Computed values

r²SCAN predicts that L12 Pd3Mn has a density of states within about 0.2 eV of the Fermi level of 0.780 states/eV per atom, a mean Fermi velocity of 3.986 10⁵ m/s, a spin polarisation near the Fermi level of -35.06 % and a largest spin moment on one atom of 4.180 μB. Experiment gives Pd3Mn (tetragonal, I4/mmm) an ordered moment of 4.1 μB (for Mn, 77 K).
LDA predicts that K2TaNbO6 (space group Fm-3m) (at 5 GPa) (remark: without LO-TO splitting) has a highest zone-center phonon frequency of 964 cm-1.
r2SCAN+rVV10 gives In2GaAlS6 (space group R3) (R3 order with 100% unlike pairs) a calculated band gap of 1.54 eV.
GGA-PBEsol gives ordered Zr0.75Ti0.25O2 (space group P-4m2) a lattice constant a of 3.537 Å, a lattice constant c of 10.32 Å, a density of 5.781 g/cm³, a mean distance to the nearest neighbour of 2.031 Å, a shortest distance from O to its first shell of neighbours of 1.987 Å and a longest distance from O to its first shell of neighbours of 2.050 Å.
GGA-PBE gives FeNbSb (space group F-43m) a Poisson's ratio (Hill average) of 0.293, a longitudinal speed of sound in a polycrystal of 5.649 km/s, a transverse speed of sound in a polycrystal of 3.058 km/s and an elastic Debye temperature of 390.5 K. In the lab, it shows a Debye temperature of 375 K (polycrystal, calorimetric, C/T vs T² fit below 11 K).
LDA gives Al5GaSb6 (space group Pm) a calculated smallest direct gap of 0.822 eV.
EAM (force field) gives Mg2PtPb (space group P63/mmc) a volume of 23.1 Å³/atom.
LDA gives NiCoGeSi (space group Pmmm) (under 12 GPa) a density of states within about 0.2 eV of the Fermi level of 0.535 states/eV per atom and a mean Fermi velocity of 4.819 10⁵ m/s.